Task: estimate the r2SCAN result for ferrite (Fe) (under biaxial strain of -1% in the (001) plane).
Answer: magnetization M 2.6 Bohr magnetons per atom
Experiment gives unstrained Fe (Im-3m) a saturation moment per atom of 2.22 μB (magnetization).

Q: What does PBEsol give for InAlO$_{3}$ (Cm) (ε$_{biax}$ = -3% in the (001) plane, all other strains zero) (remark: doubtful)?
A: The strain energy is 16.43 meV/atom.

Task: estimate the PBE result for MoN (P6$_{3}$/mmc).
Answer: unit-cell parameter a 2.855 Å, c 11.39 Å, ρ 9.080 g cm⁻³, mean nearest-neighbour (NN) spacing 2.163 Å, shortest Mo nearest-neighbour distance 2.147 Å and distance from molybdenum to the furthest atom in its first coordination sphere 2.210 Å
As measured, MoN (hexagonal) has a density of 9.2 g/cm³ (298 K).

Task: estimate the HSEsol result for Pb3ZrTi2O9 (Cmm2) (+6.75% shear strain between [010] and [100]).
Answer: computed energy band gap 3.5 eV

Q: What does SevenNet-0 (machine-learned potential) give for PdNi$_{3}$Si$_{8}$ (Cmmm)?
A: The G$_{Hill}$ is 13.02 GPa, the Young's modulus (Voigt–Reuss–Hill average) is 37.88 GPa, the VRH Poisson's ratio is 0.454, the longitudinal sound speed in the polycrystalline material is 5.585 km s⁻¹, the shear sound speed (polycrystalline) is 1.615 km s⁻¹ and the Debye temperature from elastic constants is 227.2 K.

Task: estimate the MACE-MPA-0 (machine-learned potential) result for GdTlSeTe (R3m) (remark: without LO-TO splitting).
Answer: top zone-centre optical mode 135 cm⁻¹

Task: estimate the PBE result for Si$_{4}$Ge$_{3}$C (P$\bar{4}$3m) (+1% uniaxial deformation along [111]).
Answer: unit-cell parameter a 5.296 Å, ρ 3.826 g cm⁻³, mean nearest-neighbour (NN) spacing 2.167 Å, shortest Si nearest-neighbour distance 2.032 Å, distance from silicon to the furthest atom in its first coordination sphere 2.046 Å and avg. transverse strain ε$_{T}$ -0.163 %

Task: estimate the LDA result for rock-salt SrS (under 3 GPa).
Answer: computed energy band gap 2.2 eV
Measurements on SrS (Fm-3m) at ambient pressure find a band gap of 4.32 eV (an indirect gap, at an unstated temperature).

Task: estimate the PBEsol result for CoPt2Ni2Si4 (P3m1).
Answer: mean atomic volume 14 Å³/atom

Task: estimate the PBE0@PBE result for MgCdS$_{2}$ (P3m1).
Answer: computed lowest direct band-gap energy E$_{dir}$ 3.571 eV

Task: estimate the EAM (force field) result for FeCo$_{2}$ (P$\bar{6}$m2) (under biaxial strain of -2.4% in the (0001) plane).
Answer: mean atomic volume 11 Å³/atom

Task: estimate the SevenNet-0 (machine-learned potential) result for ZrGe$_{3}$O$_{8}$ (Pmmm).
Answer: formation energy per atom -2.0 eV/atom

Q: What does PBE give for L10 PtNi?
A: The density of states within about 0.4 eV of the Fermi energy is 1.740 states/eV per atom.

Task: estimate the optB86b-vdW result for a sheet of BiSbSe3.
Answer: CBM depth below vacuum 5.2 eV

Q: What does PBEsol give for InGaO$_{3}$ (R3c) (under biaxial strain of -1% in the (10$\bar{1}$0) plane) (remark: doubtful)?
A: The hole eff. mass (directional harmonic avg.) is 1.528 m_e.

Task: estimate the PBE result for Pb$_{3}$CdSe$_{2}$Te$_{2}$ (R3m).
Answer: mean atomic volume 31 Å³/atom

Task: estimate the MACE-MPA-0 (machine-learned potential) result for Mg$_{3}$Sb$_{2}$As$_{2}$P$_{2}$ (Cmm2) (+0.5% uniaxial deformation along [010]).
Answer: mean atomic volume 27 Å³/atom

Task: estimate the SevenNet-l3i5 (machine-learned potential) result for PtBi$_{2}$ (P$\bar{3}$m1) (starting from the P$\bar{3}$m1 structure).
Answer: mean atomic volume 28 Å³/atom
In the lab, PtBi2 (Pa-3) shows a volume of 25.09 Å³/atom (diffraction).

Task: estimate the PBEsol result for Al$_{3}$BiAsSb (P3m1).
Answer: incompressibility 54 GPa

Q: What does PET-MAD-S 1.6 (machine-learned potential) give for In$_{5}$BN$_{6}$ (Cm)?
A: The mean atomic volume is 14 Å³/atom.

Task: estimate the PBE result for rock-salt GeS.
Answer: mean atomic volume 20 Å³/atom
In the lab, GeS (Pnma) shows a volume of 20.54 Å³/atom (diffraction).

Q: What does r2SCAN give for SrCaTiSnO$_{6}$ (Pmmm)?
A: The hole eff. mass (directional harmonic avg.) is 1.129 m_e.

Task: estimate the PBE result for MgZnO$_{2}$ (R$\bar{3}$m) (under biaxial strain of -1.5% in the (0001) plane).
Answer: out-of-plane strain normal to (0001) 0.857 %

Q: What does AM05 give for TaNbN$_{2}$ (Imm2) (remark: doubtful)?
A: The density of states within about 0.2 eV of the Fermi energy is 0.071 states/eV per atom.